GGA-PBEsol run on Sb4Se2STe3 in Cm, #8, +1.5% biaxial strain in the (010) plane (remark: doubtful: the average over energy may be far from the value at the Fermi level itself, and can even change the other way) finished: near-Fermi-level density of states (DOS, window half-width ≈ 0.2 eV) = 0.169 states/eV per atom
PW91 run on chromium disilicide in Fm-3m, #225 finished: enthalpy of formation = 0.2 eV atom⁻¹; vs experimental value: CrSi2 (P6222): formation enthalpy -23.1 kcal/mol, or -0.334 eV/atom (298 K)
optB88-vdW run on ordered PdGe0.25Si0.75 in P21, #4 finished: near-Fermi-level density of states (DOS, window half-width ≈ 0.4 eV) = 0.310 states/eV per atom
GW (G0W0 from PBE) run on ordered Ge0.25Si0.75O2 in Immm, #71, +6.75% shear strain between [010] and [100] finished: computed energy gap = 6.5 eV
GGA-PBE run on Ti3FeSi4 in R3, #146 finished: net magnetic moment μ = 0.1 μB per atom
PBE+D3(BJ) run on hafnium ditelluride in P-3m1, #164 finished: ρ0λ along c = 87.47 10⁻¹⁶ Ω m²
GGA-PBE run on Cd6SSe5 in Cm finished: volume = 29 Å³/atom
RPBE run on Cu3Au-type PdAu3 finished: enthalpy of formation = -0.1 eV atom⁻¹; vs experimental value: PdAu3 (alloy, Fm-3m): formation enthalpy -32 kJ/mol (298 K, direct reaction calorimetry)
EAM (force field) run on A15 Zr3Au finished: lowest Γ-point phonon frequency excluding acoustic modes (imaginary reported as negative) = 42.13 cm-1
GGA-PBEsol run on MoZrS4 in Cmmm, #65 finished: volume = 20 Å³/atom
DFT-LDA run on ordered SnS0.75Se1.25 in Cm, #8, +2% biaxial strain in the (100) plane, other dimensions held (remark: doubtful) finished: harmonic average of the effective mass of holes over crystal directions = 0.662 m0
r2SCAN meta-GGA run on Li2Ga in Cmcm, #63, +1% biaxial strain in the (010) plane finished: length of lattice vector a = 4.551 Å, unit-cell parameter c = 4.352 Å, ρ = 3.022 g cm⁻³, longest Li–X distance (X = first-shell neighbor) = 3.259 Å; vs experimental value: Li2Ga (Cmcm): a = 4.562, b = 9.542, c = 4.364 Å (X-ray diffraction, on the paper's own axes)
GGA-PBEsol run on PbSiGe2 in P3m1, #156 (remark: doubtful: it includes the strain energy of another functional's geometry) finished: enthalpy of formation = 0.3 eV atom⁻¹
revPBE+D3 run on w-boron nitride, -2.4% biaxial strain in the (0001) plane finished: strain energy = 24.76 meV/atom, average of the two in-plane principal stresses (tension taken as positive) = -29.33 GPa
HSE06@PBE run on In3GaTeSe3 in Cm, #8, +2% uniaxial strain along [001], other dimensions held finished: computed Eg^dir = 0.703 eV
GFN1-xTB (tight binding) run on In2GaAlP4 in P1, #1, Cm order with 54% unlike pairs finished: ΔE relative to the Cm ordered structure (46% unlike pairs) = -5.456 meV/atom
SCAN run on Sr2ZrNbO6 in P4/mmm, #123 finished: near-Fermi-level density of states (DOS, window half-width ≈ 0.2 eV) = 0.217 states/eV per atom
GGA-PBE run on beta-sodium disulfide in P63/mmc, #194, at 4 GPa finished: lowest Γ-point phonon frequency excluding acoustic modes (imaginary reported as negative) = 86.22 cm-1, orientationally averaged electronic relative permittivity εr,∞ = 4.402, long-wavelength index of refraction (isotropic average) = 2.098
HSE06@PBE run on TlLaMoO5 in P4/nmm, at 3 GPa finished: computed energy gap = 4.3 eV
GGA-PBE run on Hg2GeSe4 in Ama2 (remark: doubtful: it includes the strain energy of another functional's geometry) finished: relative energy E_rel (reference: I-4 ordering) = 82.02 meV/atom
PBE+D3(BJ) run on W2Mo2S7Se in Pm, #6 finished: enthalpy of formation = -0.9 eV atom⁻¹
GGA-PBE run on TaAsCl, sheet, +3.2% uniaxial strain along a shortest lattice vector, other dimensions held finished: lowest Γ-point phonon frequency excluding acoustic modes (imaginary reported as negative) = 81.13 cm-1
PBEsol+U run on Sr2HfTiO6 in P4/mbm, #127 finished: electron effective mass = 0.72 m0
DFT-LDA run on NiSi in Pmmn, +1.2% biaxial strain in the (010) plane finished: volume = 11 Å³/atom; vs experimental value: unstrained NiSi (Pnma): volume 12.15 Å³/atom (diffraction)